{"compound": "rhombohedral perovskite lanthanum gallate", "method": "PBEsol+D3", "remark": "doubtful: it includes the strain energy of another functional's geometry", "energy of formation [eV per atom]": -2.87}
{"compound": "Pd6TeSe5", "space_group": "R32", "method": "PET-OMat-S (machine-learned potential)", "energy of formation [eV per atom]": -0.27}
{"compound": "K1 P2", "space_group": "Fd-3m, cubic", "method": "LDA", "remark": "doubtful", "energy of formation [eV per atom]": -0.06}
{"compound": "Br1 P1 Pt1", "space_group": "P3m1, trigonal", "system": "two-dimensional structure, 1 ML", "method": "PBE+D3(BJ)", "energy of formation [eV per atom]": -0.20}
{"compound": "ordered ZnSe0.75S0.25", "space_group": "P-43m, cubic", "method": "PBEsol", "energy of formation [eV per atom]": -0.70}
{"compound": "Hf5N5SO", "space_group": "Cm", "method": "r2SCAN", "energy of formation [eV per atom]": -2.11}
{"compound": "MgNb2O6", "space_group": "P-421m", "method": "PBE", "energy of formation [eV per atom]": -2.75, "experiment": "MgNb2O6 (Pbcn): formation enthalpy = -2576 kJ/mol (powder, DSC heat of reaction of MgO with Nb2O5)"}
{"compound": "Ir1 Pt3 Si4", "space_group": "Cm, monoclinic", "method": "PET-OMat-S (machine-learned potential)", "energy of formation [eV per atom]": -0.71}
{"compound": "Al1 Ga1 Na2 O12 Si4", "space_group": "C2, monoclinic", "method": "r²SCAN+rVV10", "remark": "doubtful: it includes the strain energy of another functional's geometry", "energy of formation [eV per atom]": -2.93}
{"compound": "ZnGeBr6", "space_group": "R3", "system": "sheet, 1 layer", "method": "PET-MAD-S 1.6+D3(BJ) (machine-learned potential)", "energy of formation [eV per atom]": -0.84}
{"compound": "C5 Hf1 Ta3 W1", "space_group": "Imm2, orthorhombic", "method": "PET-MAD-S 1.6 (machine-learned potential)", "energy of formation [eV per atom]": -0.63}
{"compound": "ordered Hf0.125Zr0.875O2", "space_group": "P1, triclinic", "method": "PBEsol", "energy of formation [eV per atom]": -3.58}
{"compound": "CuZn3", "space_group": "P63/mmc", "method": "PET-OMAD-S (machine-learned potential)", "energy of formation [eV per atom]": -0.10, "experiment": "CuZn3 (phase not stated): formation enthalpy = -30.1 kJ/mol (298 K)"}
{"compound": "Ag2 Cu1 Sn1", "space_group": "Pmn21, orthorhombic", "method": "PBE", "energy of formation [eV per atom]": 0.04}
{"compound": "chalcopyrite zinc tin antimonide", "method": "SCAN", "remark": "doubtful: it includes the strain energy of another functional's geometry", "energy of formation [eV per atom]": -0.04}
{"compound": "S4 Se3 Te1 Ti4", "space_group": "P3m1, trigonal", "method": "r²SCAN+D3(BJ)-ATM+SOC", "remark": "doubtful: it includes the strain energy of another functional's geometry", "energy of formation [eV per atom]": -1.38}
{"compound": "C1 Mo1 W1", "space_group": "Pna21, orthorhombic", "method": "PBE", "energy of formation [eV per atom]": -0.15}
{"compound": "nickel diarsenide (NiAs2)", "space_group": "Fm-3m, cubic", "method": "LDA", "energy of formation [eV per atom]": -0.10}
{"compound": "Ge2 N4 Si1", "space_group": "P21/m, monoclinic", "method": "PBE", "energy of formation [eV per atom]": -0.38}
{"compound": "Bi3 K1 S6 Tl2", "space_group": "C2/m, monoclinic", "method": "AM05", "remark": "doubtful: it includes the strain energy of another functional's geometry", "energy of formation [eV per atom]": -0.51}
{"compound": "O6 Sn1 Sr2 Ti1", "space_group": "P4/mmm, tetragonal", "method": "MACE-MPA-0+D3(BJ) (machine-learned potential)", "energy of formation [eV per atom]": -2.92}
{"compound": "alpha-gallium oxide", "space_group": "R-3c, rhombohedral", "method": "PBEsol", "energy of formation [eV per atom]": -1.93, "experiment": "Ga2O3 (C2/m): formation enthalpy = -1080 kJ/mol (298 K)"}
{"compound": "Ag1 Au1 Cu2 Pd2 Sn2", "space_group": "Pm, monoclinic", "method": "revPBE+SOC", "remark": "doubtful: it includes the strain energy of another functional's geometry", "energy of formation [eV per atom]": -0.17}
{"compound": "HfMoCo2Si2", "space_group": "Pmn21", "method": "PBE", "energy of formation [eV per atom]": -0.69}